| Compound | Symmetry | Case | Functional | Remark | Result | measured |
|---|---|---|---|---|---|---|
| Mo5Nb | Cmmm, orthorhombic | (010) surface plane, 13.3 Å thick | PBEsol | - | work function 4.61 eV | - |
| MoTe2 (molybdenum ditelluride) | - | point defect As_Te in a sheet, 12.5% As doping | HSE06 | doubtful | ionization potential 5.41 eV | - |
| chalcopyrite-type copper indium telluride | - | (110) surface plane, 4.3 Å thick | PBE | - | calculated smallest direct gap 1.098 eV | CuInTe2 (chalcopyrite, I-42d): band gap 0.94 eV (single crystal, 1.1e+17 carriers per cm³, 300 K, p-type, as-grown with slight In excess, optical absorption) |
| Bi2PbSe4 | R-3m, rhombohedral | - | rev-vdW-DF2 | - | lattice constant a 4.219 Å; lattice constant c 39.59 Å; density 7.681 g/cm³; mean distance to the nearest neighbour 2.959 Å; mean spacing of the layers 13.20 Å | a = 4.16, c = 39.2 Å (electron diffraction) |
| As2Se3 | R-3m | - | r²SCAN+rVV10 | doubtful: it includes the strain energy of another functional's geometry | formation energy -0.10 eV/atom | As2Se3 (P21/c): formation enthalpy -85.9 kJ/mol (at 298 K, by fluorine combustion calorimetry) |
| CuMnAl2 | P4/mmm, tetragonal | (110) surface plane, 4.0 Å thick | PBEsol | - | mean distance to the nearest neighbour 2.507 Å; distance between the film's outermost nuclei 2.207 Å; shortest distance between two atoms 2.487 Å | - |
| ordered GaTe0.5Se0.5 | P3m1, trigonal | point defect v_Ga^0 (site 1 of 8), 48-atom supercell | r²SCAN+D3(BJ) | doubtful: the moment doesn't fit the electron count, so bands are partly filled on this k-mesh | net spin moment of the cell 0.555 μB; largest spin moment on one atom 0.039 μB | - |
| ordered Hg0.2Mg0.8Te | I-4, tetragonal | (100) surface plane, 20.4 Å thick | r2SCAN | - | mean distance to the nearest neighbour 2.770 Å; distance between the film's outermost nuclei 19.47 Å; shortest distance between two atoms 2.722 Å | - |
| AlGaS3 | C2/m, monoclinic | (100) surface plane, 7.6 Å thick | RPBE | - | ionization potential 5.83 eV | - |
| SnS (tin monosulfide) | Pnma, orthorhombic | (010) surface plane, 4.0 Å thick | LDA | - | calculated band gap 1.15 eV | bulk SnS (orthorhombic, Pnma): band gap 1.1 eV (approximate) |
| NbY2LaO7 | Cmcm, orthorhombic | - | PBE | doubtful | electron effective mass 1.80 m_e | - |
| NbSi3C4 | P3m1, trigonal | (11-20) surface plane, 7.8 Å thick | PBEsol | - | work function 4.26 eV | - |
| ScTlS2 | P63/mmc | (11-20) surface, 3.8 Å film | PBE | - | mean distance to the nearest neighbour 2.618 Å; distance between the film's outermost nuclei 2.315 Å; shortest distance between two atoms 2.455 Å | - |
| ordered IrAl0.75Ga0.25 | Im-3m, cubic | - | r²SCAN+rVV10 | - | volume 13.5 Å³/atom | - |
| Sb2SSeTe | R3m, rhombohedral | two-dimensional (2D) nanosheet, 3L | LDA | doubtful | ionization potential 5.71 eV | - |
| SnTlCsCl6 | F-43m, cubic | - | HSE06@PBE | - | calculated band gap 3.83 eV | - |
| CrB-type vanadium monoboride | - | (001) surface plane, 7.4 Å thick | PBEsol | - | density of states within about 0.2 eV of the Fermi level 0.430 states/eV per atom | - |
| Ge2SiC | P3m1 | - | r²SCAN+rVV10 | - | density of states within about 0.2 eV of the Fermi level 0.122 states/eV per atom | - |
| ZrHf2S2Se4 | Cm, monoclinic | two-dimensional (2D) nanosheet, 1 layer thick | rev-vdW-DF2 | - | ionization potential 5.87 eV | - |
| AgNaClBr | R3m, rhombohedral | (11-20) surface plane, 4.1 Å thick | HSE06 | - | calculated band gap 4.38 eV | - |
| Hf2Si2PI | P4mm | neutral Si vacancy, 24-atom cell, from the pure elements | PBEsol | - | formation energy 2.36 eV | - |
| MgSr2H6 | P-3m1, trigonal | (10-10) surface plane, 18.7 Å thick | r²SCAN+D4 | - | calculated smallest direct gap 2.246 eV | - |
| Ga2AlP3 | Imm2 | neutral P-on-Al antisite, 30-atom cell | HSE06@PBE | - | calculated widest gap near the Fermi level 1.293 eV; calculated gap between filled and empty levels 0.469 eV | - |
| GeAsSe | - | sheet | HSE06@PBE | - | calculated widest gap near the Fermi level 2.583 eV; calculated gap between filled and empty levels 2.583 eV | - |